DFT results

(110)-oriented TiIrZn2 surface (F-43m, No. 216), thickness t = 8.6 Å; PBEsol (remark: doubtful: the cells may differ in a second way, such as a distortion that only some of them made, so their differences needn't come from the stated change); surface energy: 1.76 J/m2
Pt4Zn2InGa (Amm2, No. 38); PBEsol; density of states within about 0.4 eV of the Fermi level: 0.263 states/eV per atom
BaSr3O8 (Pmm2, No. 25); HSE06; onset of strong absorption (10 per μm): 5.990 eV; reflectance at 589 nm: 6.788 %; refractive index at 589 nm: 1.705; extinction coefficient at 589 nm: 0.000; refractive index at 193 nm: 1.869; extinction coefficient at 193 nm: 0.172
(110)-oriented Ba4TeI4 surface (C2/m, No. 12), thickness t = 9.2 Å; BLYP; calculated smallest direct gap: 0.174 eV
MoPd7 (Fmmm, No. 69), point defect Zn_Pd (next to 2 Mo and 10 Pd), 1/28 substitution; HSE06 (remark: doubtful: it includes the strain energy of another functional's geometry); substitution energy: -0.69 eV
ZrTaSn2S8 (P2/m, No. 10), point defect Sb_Sn (site 2 of 2), 1/4 substitution; MACE-MPA-0 (machine-learned potential) (remark: doubtful: it includes the strain energy of another functional's geometry); substitution energy: 0.89 eV
Fe4Ni, (10-11)-oriented film, ~8 Å thick ({733} of the parent cubic lattice), outermost Fe replaced by Ru; PBEsol; density of states within about 0.2 eV of the Fermi level: 1.220 states/eV per atom; spin polarisation near the Fermi level: -22.49 %; largest spin moment on one atom: 2.719 μB
CdO (P63/mmc), (10-10) surface, 10.0 Å film; HSE06; electron affinity: 4.37 eV
Cr2Rh5, (001)-oriented film, t_film ≈ 10 Å, surface ∥ parent {11-23}_hex, Ir replacing the outermost Rh; N12; net magnetic moment: 0.14 μB/atom
EuIr2Si2 (I4/mmm, No. 139); HSE06; density of states within about 0.2 eV of the Fermi level: 0.272 states/eV per atom; spin polarisation near the Fermi level: 17.82 %; largest spin moment on one atom: 6.877 μB
(010)-oriented Ga3AlSeTe5 surface (Cm, No. 8), thickness t = 8.3 Å; r²SCAN+rVV10; electron affinity: 3.97 eV
Ge4SSe3 (P21), Sb substituting for Se (site 1 of 3), 1 in 12; HSE06; calculated widest gap near the Fermi level: 0.825 eV; calculated gap between filled and empty levels: 0.000 eV; vs measured: GeS0.25Se0.75 (alloy, Pnma): band gap = 1.27 eV (nanostructure, diffuse reflectance)
BeCdSe2 (Pmn21), Mg substituting for Be, 1 in 8; HSE06; calculated widest gap near the Fermi level: 2.373 eV; calculated gap between filled and empty levels: 2.373 eV
Pd2Pt2Ni4SiGe3 (Pm); MACE-MPA-0 (machine-learned potential); volume: 13.7 Å³/atom
ScTi5N6 (C2/m, No. 12); r2SCAN; lattice constant a: 5.230 Å; lattice constant b: 9.059 Å; lattice constant c: 5.235 Å
Ba3YHf2O9 (P-3m1, No. 164), point defect K_Ba (site 1 of 2), with 16.7% potassium; AM05; density of states within about 0.4 eV of the Fermi level: 0.740 states/eV per atom